First-principles data

When CaAg3B (P-6m2) is calculated with MACE-MPA-0 (machine-learned potential), the lowest optical phonon frequency at Γ (imaginary shown as negative) is 40.90 1/cm.
When ScInAlN3 (P3m1) (uniaxial strain ∥ [1-100]: -1.5%) is calculated with hybrid DFT (HSE06), the computed VBM–CBM gap is 2.8 eV.
When AgIn2AsS2 (I-4m2) (P = 1 GPa) is calculated with hybrid DFT (HSE06), the average volume per atom is 26 Å³/atom.
When HfTaGaC (P-3m1) ((11-20) biaxial strain, ε = -1%) is calculated with DFT (PBEsol), the density of electronic states g(E) within roughly 0.2 eV on either side of the Fermi level is 0.279 states/eV per atom, the strain energy is 3.459 meV atom⁻¹ and the direction-averaged in-plane stress σip (positive for tension) is -3.753 GPa.
We ran TPSS on Mg2STe (I-42d) (P = 3 GPa) and found that its average volume per atom is 26 Å³/atom.
We ran DFT (PBEsol) on Sc3AlIr4 (Im-3m) and found that its longitudinal acoustic velocity (polycrystalline average) is 5.056 km s⁻¹, its polycrystalline shear wave velocity is 2.696 km s⁻¹ and its θD from elastic constants is 359.9 K.
We ran DFT (LDA) on Ag2HgSiSeTe3 (Cm) and found that its ΔHf is -0.1 eV/atom.
When Li2GeSe3 (Imm2) ((001) biaxial strain, ε = +1%) is calculated with DFT (r2SCAN) (remark: without LO-TO splitting), the highest phonon wavenumber at q = 0 (without LO–TO splitting) is 356 1/cm.
When SrAg5 (P6/mmm) is calculated with DFT (PBEsol) (remark: without LO-TO splitting), the highest phonon wavenumber at q = 0 (without LO–TO splitting) is 198 1/cm.
When CaCuIn5 (P4/mmm) is calculated with DFT (PBEsol), the density of electronic states g(E) within roughly 0.2 eV on either side of the Fermi level is 0.410 states/eV per atom, the arithmetic mean of the Voigt and Reuss shear moduli is 16.44 GPa, the Hill-averaged Young's modulus is 44.70 GPa, the elastic modulus C11 is 88.02 GPa, the elastic modulus C12 is 29.19 GPa and the elastic modulus C13 is 42.14 GPa.
We ran DFT (LDA) on ScAgGa (P-6m2) ([1-100] axis strained by +1.5%, remaining dimensions unchanged) and found that its density of electronic states g(E) within roughly 0.2 eV on either side of the Fermi level is 0.723 states/eV per atom, its mean Fermi velocity ⟨vF⟩ is 4.306 10⁵ m/s, its strain energy is 2.503 meV atom⁻¹ and its σ (uniaxial, tension positive) is 3.091 GPa.
When Al2Tl2SSe3 (P3m1) (-1% biaxial strain in the (0001) plane) is calculated with r2SCAN+SOC, the average volume per atom is 23 Å³/atom.
We ran DFT (PBEsol) on TaNi5 (F-43m) (uniaxial strain ∥ [111]: +2.4%) and found that its average volume per atom is 12 Å³/atom.
When XeF2 (I4/mmm) (P = 2 GPa) is calculated with HSE06+BSE, the binding energy Eb of the lowest-energy direct exciton is 2.724 eV and the lowest optically allowed excitonic transition energy is 3.190 eV.
We ran hybrid DFT (HSE06) on InAlN2 (Pmn2_1) and found that its computed VBM–CBM gap is 2.2 eV. Experimentally, Al0.5In0.5N (alloy, wurtzite, P63mc) has an optical gap of 2.56 eV (film, sputtered on sapphire, degenerate n-type 10^20-10^21 cm-3, Burstein-Moss shifted).
We ran RPA@r2SCAN on NaGaPH (P3m1) and found that its ΔHf is -0.5 eV/atom.
When GaAl3Sb3As (Pmm2) ((100) biaxial strain, ε = -0.75%) is calculated with hybrid DFT (HSE06), the lowest optical phonon frequency at Γ (imaginary shown as negative) is 64.41 1/cm.
We ran DD-r2SCANH on BaTiNb2O8 (P-3m1) (+1.5% uniaxial strain along [11-20]) and found that its computed VBM–CBM gap is 5.7 eV.
We ran WC on SnSi5 (I-4m2) (+1.2% uniaxial strain along [110]) and found that its computed minimum vertical band gap is 0.252 eV.
We ran PET-OMAD-S (machine-learned potential) on Al4CuIr (I422) (remark: doubtful: the cell and its end members may not have kept one structure) and found that its E_mix (ref. Al2Cu and Al2Ir, both I4/mcm) is -6.773 meV atom⁻¹.
We ran DFT (LDA) on K2NaInI4 (P2/m) and found that its ΔHf is -1.5 eV/atom.
We ran r2SCAN+SOC on BaPt2Al2 (I4/mmm) and found that its density of electronic states g(E) within roughly 0.2 eV on either side of the Fermi level is 0.431 states/eV per atom.
We ran DFT (PBEsol) on LiFePb2O6 (R3) (remark: without LO-TO splitting) and found that its highest phonon wavenumber at q = 0 (without LO–TO splitting) is 589 1/cm.
We ran PET-OMAD-S+D3(BJ) (machine-learned potential) on γ-GaSe (R3m) (+1.5% shear strain between [11-20] and [1-100]) and found that its lowest optical phonon frequency at Γ (imaginary shown as negative) is 49.32 1/cm.
We ran hybrid DFT (HSE06) on TlInS (Cmcm) (-2.4% biaxial strain in the (001) plane) and found that its computed VBM–CBM gap is 0.0 eV.
We ran MACE-MPA-0 (machine-learned potential) on HfCuNiAl (P63mc) and found that its average volume per atom is 15 Å³/atom.
We ran DFT (PBEsol) on HfZr3N (Pm-3m) (remark: without LO-TO splitting) and found that its highest phonon wavenumber at q = 0 (without LO–TO splitting) is 503 1/cm.
We ran hybrid DFT (HSE06) on anti-rutile Ti2N and found that its ΔHf is -1.4 eV/atom. Experiment gives it a formation enthalpy of -397.4 kJ/mol (handbook value quoted as experimental).
When In2Ga4Te3SSe2 (Cm) is calculated with r2SCAN+D3(BJ), the CBM effective mass is 0.30 mₑ.
We ran DFT (PBEsol) on Mg3ZnCl8 (C2) and found that its arithmetic mean of the Voigt and Reuss shear moduli is 2.57 GPa, its Hill-averaged Young's modulus is 6.39 GPa, its maximum phonon frequency at Γ (simulation cell) is 373.1 1/cm, its E_mix (ref. ZnCl2 and MgCl2, both I-42d) is 0.480 meV atom⁻¹, its polycrystalline Poisson's ratio ν (Hill average) is 0.242 and its longitudinal acoustic velocity (polycrystalline average) is 1.945 km s⁻¹.
When Sr4Ag3AuP2Sb2 (Imm2) is calculated with DFT (r2SCAN), the ΔHf is -0.9 eV/atom.
When BiSb3P4Se4 (P1) is calculated with rVV10, the arithmetic mean of the Voigt and Reuss shear moduli is 11.04 GPa, the Hill-averaged Young's modulus is 28.13 GPa and the polycrystalline Poisson's ratio ν (Hill average) is 0.275.